- CsRbBr2 [#187], 1/1 SL: HSE12s calculated band gap 5.2 eV
- Zr2Pt2GaP [I-42d]: PBEsol volume per atom 19 Å³ per atom
- alpha-Ti [#194], +1% (10-10) biaxial strain: optB86b-vdW mean density of states in a window of roughly ±0.2 eV centred on EF 1.173 states/eV per atom, ⟨vF⟩ 2.641 10⁵ m/s, Drude plasma energy ħω_p averaged over directions 3.840 eV, bulk resistivity × MFP, directional mean 11.50 10⁻¹⁶ Ω m², energy relative to the unstrained structure 1.908 meV/atom, mean in-plane normal stress in the tension-positive convention 1.799 GPa; vs experiment: unstrained Ti (P63/mmc): plasma energy = 2.52 eV (Drude fit by eye to infrared optical constants)
- SrZn2O3 [#71]: RPA@r2SCAN formation enthalpy -2.1 eV/atom
- YCuW2O8 [#2]: HSE06 calculated band gap 2.6 eV
- TiW2NbC2 [#6]: LDA mean density of states in a window of roughly ±0.2 eV centred on EF 0.372 states/eV per atom
- Au2AgAl [#65]: PBEsol ν_VRH 0.418, longitudinal sound velocity vl (polycrystalline) 3.632 km s⁻¹, aggregate shear-wave velocity VS 1.365 km s⁻¹, Debye characteristic temperature from elastic data 181.4 K
- MgZn3W4O16 [P2]: PBEsol lowest optical-branch frequency at the BZ center (negative for an imaginary mode) 88.59 1/cm, ε∞ (isotropic average) 5.170, direction-averaged n(0) 2.274
- TiO2 [#12]: HSE06 calculated direct band gap 4.263 eV; vs experiment: TiO2 (anatase, I41/amd): smallest direct gap = 3.5 eV
- Pd5AlGe [#123]: PBEsol c33 235.6 GPa, c44 87.05 GPa, ν_VRH 0.334, longitudinal sound velocity vl (polycrystalline) 5.192 km s⁻¹, aggregate shear-wave velocity VS 2.590 km s⁻¹, Debye characteristic temperature from elastic data 350.6 K
- CaAs2O6 [#162]: GW (G₀W₀@r2SCAN) calculated band gap 6.5 eV
- Mg2Rh3In [#65], -0.75% uniaxial strain parallel to [100]: PET-OMat-S (machine-learned potential) (remark: without LO-TO splitting) ω_max(Γ) 292 1/cm
- Pt5In [P-62m], +0.8% biaxial strain in the (0001) plane: r2SCAN mean density of states in a window of roughly ±0.2 eV centred on EF 1.021 states/eV per atom, energy relative to the unstrained structure 1.511 meV/atom, mean in-plane normal stress in the tension-positive convention 1.914 GPa
- Fr2CsK3I6 [#12]: r2SCAN formation enthalpy -1.8 eV/atom
- In3Al2P5 [#119], -2% (001) biaxial strain: PBEsol lowest optical-branch frequency at the BZ center (negative for an imaginary mode) 53.51 1/cm
- Si5C3 [#121], under uniaxial strain of +3% in the [001] direction, other dimensions fixed: Tersoff (force field) energy relative to the unstrained structure 8.775 meV/atom, longitudinal stress in uniaxial tension (+) or compression (−) 7.421 GPa
- CsLiI2 [P4/nmm], +3% uniaxial strain along [001], other dimensions held: PBEsol lowest optical-branch frequency at the BZ center (negative for an imaginary mode) 20.48 1/cm, ε∞ (isotropic average) 3.302, direction-averaged n(0) 1.817, refractive index difference ne − no -0.055
- RuPt2 [#164]: BEEF-vdW basal-plane ρλ 4.638 10⁻¹⁶ Ω m², (ρλ)_c 6.556 10⁻¹⁶ Ω m²
- SnHg2Zn2Te5 [R3m]: PET-MAD-S 1.6 (machine-learned potential) c44 6.40 GPa, ν_VRH 0.366, longitudinal sound velocity vl (polycrystalline) 2.886 km s⁻¹, aggregate shear-wave velocity VS 1.327 km s⁻¹, Debye characteristic temperature from elastic data 137.2 K
- Al3BP4 [#25]: r2SCAN volume per atom 18 Å³ per atom
- Sn3O4 [#14], +1.2% (100) biaxial strain: TASK calculated direct band gap 3.250 eV
- La2GeMoO8 [I-4], +0.8% biaxial strain in the (001) plane: r2SCAN a 5.334 Å, c-axis length 11.61 Å, theoretical density 5.774 g/cm^3, mean nearest-neighbour distance 1.902 Å, minimum first-shell distance around Ge 1.785 Å, maximum first-shell Ge–neighbour separation r_max 1.785 Å
- Ge3SeTe2 [#71]: PBEsol lowest optical-branch frequency at the BZ center (negative for an imaginary mode) -98.80 1/cm
- Ba2ScVO6 [#225]: mBJ effective mass of electrons 1.29 m_e
- Rb2Na2TiTe4 [C222]: v2-sregTM (remark: doubtful) effective mass of electrons 1.99 m_e
- IrPt3 [#139]: PET-MAD-S 1.6 (machine-learned potential) volume per atom 15 Å³ per atom
- FeRhSi2 [#123]: BLYP mean density of states in a window of roughly ±0.2 eV centred on EF 0.556 states/eV per atom, ⟨vF⟩ 3.689 10⁵ m/s, spin polarization around the Fermi energy 60.73 %, max. atomic spin moment ms 0.910 μB
- Al8N5P3 [#156]: PBEsol volume per atom 14 Å³ per atom
- ZnSiSbAs [#24]: HSE06 calculated band gap 1.1 eV
- Nb3Pt4 [#139]: MACE-MPA-0 (machine-learned potential) lowest optical-branch frequency at the BZ center (negative for an imaginary mode) 57.48 1/cm
- TiIn [#123]: r2SCAN+SOC calculated band gap 0.0 eV
- HfNi2Cu [I-4m2]: PBEsol basal-plane ρλ 12.43 10⁻¹⁶ Ω m², (ρλ)_c 25.98 10⁻¹⁶ Ω m², ν_VRH 0.320, longitudinal sound velocity vl (polycrystalline) 4.963 km s⁻¹, aggregate shear-wave velocity VS 2.553 km s⁻¹, Debye characteristic temperature from elastic data 363.5 K